Simulation summary

With r²SCAN+rVV10, we obtain for NbWSSe3 (space group P3m1) a density of states within about 0.2 eV of the Fermi energy of 0.433 states/eV per atom. Calculations on CuWMoAl intermetallic (space group F-43m) with SevenNet-l3i5 (machine-learned potential) yield a single-crystal elastic constant C11 of 179.4 GPa, a single-crystal elastic constant C12 of 180.3 GPa and a single-crystal elastic constant C44 of 61.25 GPa. With LDA, we obtain for AlSiGeTaO8 (space group I-4m2) a V/N of 9.9 Å3/atom. With GGA-PBE, we obtain for scandium gallium nitride (Sc2GaN3) (space group Immm) a conduction-band effective mass of 0.39 m_e. Calculations on barium zirconium tin oxide (Ba2ZrSnO6) (space group Fm-3m) (+1% biaxial strain in the (001) plane) with PET-OMat-S (machine-learned potential) yield a V/N of 15.1 Å3/atom. With LDA, we obtain for strontium titanium tin oxide (Sr2TiSnO6) (space group P4/mcc) a calculated band gap E_g of 2.37 eV. With PET-MAD-S 1.6 (machine-learned potential), we obtain for tungsten titanium silicide (WTi3Si4) (space group Pmm2) a bulk modulus of 144 GPa. Calculations on ordered Ta0.4Nb0.6As (space group C2/m) (at 6 GPa) with WC yield a density of states within about 0.2 eV of the Fermi energy of 0.576 states/eV per atom. With GGA-PBEsol, we obtain for ferroelectric CsH2PO4 (-2.4% biaxial strain in the (001) plane, other dimensions held) (remark: doubtful) a lowest Γ-point phonon frequency excluding acoustic modes (imaginary reported as negative) of 39.34 cm⁻¹. Calculations on AuTe2I (space group Pmma) (-1.5% biaxial strain in the (010) plane) with PBE+D3(BJ) yield a strain energy of 2.958 meV per atom and a half-trace of the in-plane stress tensor (compression negative) of -1.028 GPa. With rev-vdW-DF2, we obtain for TePF (space group P-6m2) a density of 5.191 g/cm3, a mean nearest-neighbor separation of 2.658 angstrom, a cell length a of 3.236 angstrom, a unit-cell parameter c of 12.53 angstrom and an avg. 1NN shell distance (Te site) of 2.851 angstrom. With PET-OMAD-S (machine-learned potential), we obtain for copper indium telluride (CuInTe2) (space group P4/mmm) a V/N of 24.5 Å3/atom. Experiment gives CuInTe2 (I-42d) a volume of 29.33 Å³/atom (diffraction). Calculations on Na2CO3 (space group C2/m) (-1.5% biaxial strain in the (001) plane) with LDA yield a hole effective mass (harmonic mean over directions) of 2.706 m_e. With LDA, we obtain for indium gallium arsenide (In2Ga5As7) (space group R3m) (+2% biaxial strain in the (0001) plane) (remark: doubtful: the gap is so narrow that the bands may be crossed or inverted) a calculated minimum direct energy gap of 0.055 eV. With GGA-PBE, we obtain for indium gallium aluminum phosphide (InGaAlP3) (space group P3m1) (-2.25% uniaxial strain along [1-100]) a V/N of 22.4 Å3/atom. With GGA-PBEsol, we obtain for sodium lutetium hafnium oxide (NaLuHf2O6) (space group Pmm2) a calculated minimum direct energy gap of 3.530 eV. With GGA-PBEsol, we obtain for VMoN2 (space group P4/mmm) (at 9 GPa) a V/N of 9.0 Å3/atom. With SevenNet-l3i5 (machine-learned potential), we obtain for Cr3Si-type Nb3Os (+1% uniaxial strain along [001]) a V/N of 17.4 Å3/atom. In experiments on unstrained Nb3Os (Pm-3n), the volume is 16.79 Å³/atom (diffraction). With GGA-PBE, we obtain for ordered CuIn0.5Ga0.5O2 (space group P-3m1) an E_form of -1.19 eV per atom. With HSE, we obtain for tin zinc oxide (SnZn3O4) (space group P4/mmm) a calculated band gap E_g of 0.00 eV. Calculations on CuAu-ordered GaAlAs2 (space group P-4m2) with AM05 yield a V/N of 22.9 Å3/atom. Calculations on ordered In0.5Al0.5N (space group Pna21) with GGA-PBE yield an energy relative to the I-42d phase of -17.80 meV per atom. With GGA-PBEsol, we obtain for chromium antimonide (CrSb) (space group P63/mmc) (at 10 GPa) a net magnetization of 1.20 μB per atom. With GGA-PBE, we obtain for Mn3PtPdNi intermetallic (space group Pmm2) (remark: not the ground state) a density of 10.15 g/cm3, a mean nearest-neighbor separation of 2.640 angstrom, a cell length a of 2.941 angstrom, a lattice parameter b of 3.288 angstrom, a unit-cell parameter c of 8.876 angstrom and an average of the 12 shortest interatomic distances from the Mn site of 2.755 angstrom.